compound, symmetry, case, functional, result, observed
wurtzite ZnTe, P63mc, at 3 GPa, PET-OMAD-S (machine-learned potential), volume per atom 26.5 Å³ per atom, ZnTe (P63mc) at ambient pressure: volume 27.59 Å³/atom (diffraction)
CdZn2Se2Te, P3m1, -, PBE, compression modulus 48 GPa, -